Computed values

alpha-quartz silica, -1% biaxial strain in the (0001) plane by DFT (PBE) (remark: doubtful: the differences between the cells may be largely numerical noise or rounding) → hole mass (harmonic mean over directions) 3.402 m_e
orthorhombic Zr₃TiO₈ [Amm2], -1.5% uniaxial strain along [100] by DFT (PBE) (remark: doubtful) → hole mass (harmonic mean over directions) 1.617 m_e
Sr2ZrTiO6 [I4/m], -1.5% uniaxial strain along [110] by DFT (r2SCAN) (remark: doubtful) → hole mass (harmonic mean over directions) 1.990 m_e
HfTi3O8 [Immm], +0.75% uniaxial strain along [010] by DFT (PBE) → hole mass (harmonic mean over directions) 3.107 m_e, energy relative to the unstrained cell 0.694 meV/atom, uniaxial stress, positive in tension 2.650 GPa
tetragonal Ba₂ZrTiO₆ [P4/mmm], -3% biaxial strain in the (001) plane by DFT (PBEsol) (remark: doubtful) → hole mass (harmonic mean over directions) 1.148 m_e, energy relative to the unstrained cell 30.90 meV/atom
CuMnO2 [P-1], at 4.5 GPa by DFT (r2SCAN) → hole mass (harmonic mean over directions) 2.077 m_e, largest spin moment on one atom 3.672 μB; vs measured: CuMnO2 (triclinic low-temperature crednerite (C-1 setting), P-1) at ambient pressure: ordered moment = 3.03 μB (for Mn, 4 K, neutron powder diffraction)
rhombohedral KLiTaNbO₆ [R3] by DFT (PBE) (remark: doubtful) → hole mass (harmonic mean over directions) 2.068 m_e
cubic Na₂O (sodium oxide) [Pn3̄m], on the lattice of Ag2O by DFT (r2SCAN) (remark: doubtful) → hole mass (harmonic mean over directions) 1.039 m_e
GdLaO3 [P3m1] by DFT (LDA) (remark: doubtful) → hole mass (harmonic mean over directions) 1.311 m_e
monoclinic SnSi₁₁ [Cm] by GFN1-xTB (tight binding) → hole mass (harmonic mean over directions) 0.256 m_e, shear modulus (Hill average) 42.75 GPa, Young's modulus (Hill average) 109.4 GPa, Poisson's ratio (Hill average) 0.279, Vickers hardness (empirical estimate) 6.456 GPa
monoclinic Mg₂ZnO₃ [C2/m] by DFT (PBE) → hole mass (harmonic mean over directions) 1.394 m_e
monoclinic TaNbO₅ [P2₁/m], +1.6% biaxial strain in the (001) plane, other dimensions held by DFT (PBE) → hole mass (harmonic mean over directions) 2.430 m_e, energy relative to the unstrained cell 6.949 meV/atom, mean in-plane stress, positive in tension 4.995 GPa
wurtzite zinc oxide, on the lattice of MgO by DFT (PBEsol) → hole mass (harmonic mean over directions) 0.409 m_e; vs measured: unstrained ZnO (wurtzite, P63mc): hole mass = 0.59 m_e
γ-Si3N4 [Fd-3m], -0.8% biaxial strain in the (110) plane by DFT (r2SCAN) (remark: doubtful) → hole mass (harmonic mean over directions) 0.687 m_e
monoclinic Ta₂O₅ (tantalum pentoxide) [Cm], +4.5% shear strain between [100] and [010] by DFT (PBEsol) → hole mass (harmonic mean over directions) 2.293 m_e, energy relative to the unstrained cell 5.734 meV/atom, shear stress 3.082 GPa
orthorhombic Ca₂Si (dicalcium silicide) [Pnma], on the lattice of Sr2Si by DFT (PBEsol) → hole mass (harmonic mean over directions) 0.278 m_e
monoclinic Sc₃InN₄ [C2/m], -0.8% biaxial strain in the (100) plane by DFT (PBE) → hole mass (harmonic mean over directions) 0.562 m_e, energy relative to the unstrained cell 2.253 meV/atom, mean in-plane stress, positive in tension -3.605 GPa
rhombohedral CdZn₄S₅ [R3m], -2.4% biaxial strain in the (10-10) plane by DFT (PBE) → hole mass (harmonic mean over directions) 0.574 m_e, energy relative to the unstrained cell 8.663 meV/atom, mean in-plane stress, positive in tension -2.764 GPa
orthorhombic CaCO₃ (calcium carbonate) [Pnma], -1% biaxial strain in the (010) plane by DFT (PBE) (remark: doubtful) → hole mass (harmonic mean over directions) 2.837 m_e
cubic Cs₂HgSe [Pm3̄m] by DFT (PBE) (remark: doubtful) → hole mass (harmonic mean over directions) 1.736 m_e
rhombohedral Ga₂O₃ (gallium oxide) [R3̄c], on the lattice of Sc2O3 by MS2 → hole mass (harmonic mean over directions) 1.576 m_e
trigonal Ga₅Al₃Se₈ [P3m1], +2% biaxial strain in the (0001) plane by PBEsol+D3(BJ) → hole mass (harmonic mean over directions) 0.274 m_e
cubic LiLaHfTiO₆ [F4̄3m] by DFT (PBE) (remark: doubtful) → hole mass (harmonic mean over directions) 1.460 m_e
orthorhombic LiAlSe₂ (lithium aluminum selenide) [Pna2₁] by DFT (r2SCAN) → hole mass (harmonic mean over directions) 0.759 m_e